First-principles data

## ZrGe2N4 (space group R3m, #160)
PBEsol results
calculated direct gap E_g,dir: 0.952 eV

## Y3C2Br (space group P-3m1)
LDA results
length of lattice vector a: 3.617 angstrom
cell length c: 9.788 angstrom
density: 5.551 g/cc
avg. NN distance r_NN: 2.520 angstrom
minimum distance from Br to its nearest neighbors: 3.051 angstrom
distance from Br to its farthest first-shell neighbor: 3.051 angstrom

## ZnCd5Te6 (space group P31m, #157), ε_biax = +2% in the (0001) plane
r2SCAN results
E_strain: 5.737 meV atom⁻¹
avg. in-plane stress (+ = tension): 1.450 GPa

## PtSSe, sheet, on the lattice of SnSSe
HSE06@PBE results
remark: doubtful
CBM depth below vacuum: 4.87 eV

## In4AlAs3Sb2 (space group Cm, #8)
PET-OMat-S (machine-learned potential) results
average volume per atom: 30.8 Å³ per atom

## rutile-type calcium bromide (space group P42/mnm, #136), at p = 2 GPa
PBE results
average volume per atom: 32.3 Å³ per atom
experiment: CaBr2 (Pnnm) at ambient pressure: volume 32.74 Å³/atom (diffraction)

## CoAg (space group P-6m2)
PBE results
E_form: 0.44 eV per atom

## B2 NiAl (space group Pm-3m)
PET-OMat-S (machine-learned potential) results
bulk modulus B_0: 158 GPa
experiment: bulk modulus 166 GPa

## ordered In0.25Al0.75N (space group P3m1, #156)
PBEsol results
calculated band gap: 1.40 eV

## GePbCSn (space group P3m1)
PBEsol results
density: 7.755 g/cc
avg. NN distance r_NN: 2.355 angstrom
length of lattice vector a: 3.459 angstrom
cell length c: 8.481 angstrom
average distance from the Pb site to the atoms in its nearest-neighbour shell: 2.372 angstrom

## ordered RuGe0.75Si0.25 (space group R3, #146)
PBEsol results
length of lattice vector a: 6.811 angstrom
cell length c: 8.244 angstrom
density: 9.780 g/cc
avg. NN distance r_NN: 2.427 angstrom

## ordered Hf0.5Ti0.5S2 (space group P-3m1, #164), ε_biax = -1% in the (0001) plane
rev-vdW-DF2 results
softest optical mode frequency at q = 0 (negative if unstable): 33.42 cm⁻¹